| crystal | symmetry | case | functional | remark | result | experiment |
|---|---|---|---|---|---|---|
| Ga6AsSb5 | Cm, #8 | +0.75% shear strain between [001] and [010] | PET-MAD-S 1.6 (machine-learned potential) | - | E_strained − E_unstrained 0.075 meV per atom; shear stress τ 0.139 GPa | - |
| CsK2Ni2F9 | P63/mmc, #194 | - | PBE+U | - | E_f -2.44 eV atom⁻¹ | - |
| antifluorite Li2S | Fm-3m | -1% biaxial strain in the (001) plane | WC | - | atomic volume 15.3 Å^3/atom | unstrained Li2S (Fm-3m): volume = 15.62 Å³/atom (diffraction) |
| WMo2S6 | Cm | +0.75% uniaxial strain along [010] | PBE+D3(BJ) | - | E_strained − E_unstrained 0.612 meV per atom; uniaxial stress (+ tensile, − compressive) 1.625 GPa | - |
| RhAuPb4 | I422, #97 | -0.8% uniaxial strain along [110] | PBEsol | - | unit-cell edge length a 6.953 Å; c 5.785 Å; D_calc 13.40 g cm⁻³; average nearest-neighbor distance ⟨dNN⟩ 2.954 Å; smallest first-neighbour distance of gold 2.892 Å; largest Au–ligand distance in the first coordination shell 2.993 Å | - |
| Cd3SSeTe | P3m1, #156 | - | revPBE+D3 | - | lowest zone-center optical phonon frequency (negative if imaginary) 12.70 1/cm | - |
| Cs2PbGeI6 | P4/mmm, #123 | at 3 GPa | PBE | - | unit-cell edge length a 5.963 Å; c 11.85 Å; D_calc 5.150 g cm⁻³; average nearest-neighbor distance ⟨dNN⟩ 3.174 Å; smallest first-neighbour distance of germanium 2.849 Å; largest Ge–ligand distance in the first coordination shell 2.982 Å | - |
| MgZn3S4 | P3m1, #156 | -1.2% uniaxial strain along [0001] | PBE | - | calculated electronic band gap 2.41 eV | Zn0.75Mg0.25S (alloy, P63mc): band gap = 3.95 eV (film, 300 K, optical transmission) |
| KCaWNbO6 | F-43m, #216 | at 10 GPa | PET-OMAD-S (machine-learned potential) | - | atomic volume 11.8 Å^3/atom | - |
| AlGa3N2Sb2 | Cm, #8 | at 1.5 GPa | PBEsol | - | largest Al–ligand distance in the first coordination shell 1.925 Å; ΔV/V -3.701 % | - |
| HfNbAlC | P-3m1 | P-3m1 order with 17% unlike pairs | AM05 | - | calculated electronic band gap 0.00 eV | - |
| TiSiC2 | P63mc, #186 | - | PBE | - | E_f -0.15 eV atom⁻¹ | - |
| Zn5S4Se | R3m, #160 | -2% uniaxial strain along [0001] | PET-OMat-S (machine-learned potential) | - | E_strained − E_unstrained 3.025 meV per atom; uniaxial stress (+ tensile, − compressive) -2.276 GPa | - |
| Na4Mn4PAs3 | Pmm2, #25 | spins ferromagnetic | optB88-vdW | doubtful: it includes the strain energy of another functional's geometry | E_f -0.35 eV atom⁻¹ | - |
| In6TeSe2S3 | Cm, #8 | -1.2% uniaxial strain along [100] | PET-MAD-S 1.6+D3(BJ) (machine-learned potential) | - | E_strained − E_unstrained 0.755 meV per atom; uniaxial stress (+ tensile, − compressive) -0.705 GPa | - |
| HAlO2 | - | two-dimensional (2D) nanosheet, +2.4% uniaxial strain in its plane, at right angles to a shortest lattice vector | PBE | - | ionisation energy 5.79 eV | - |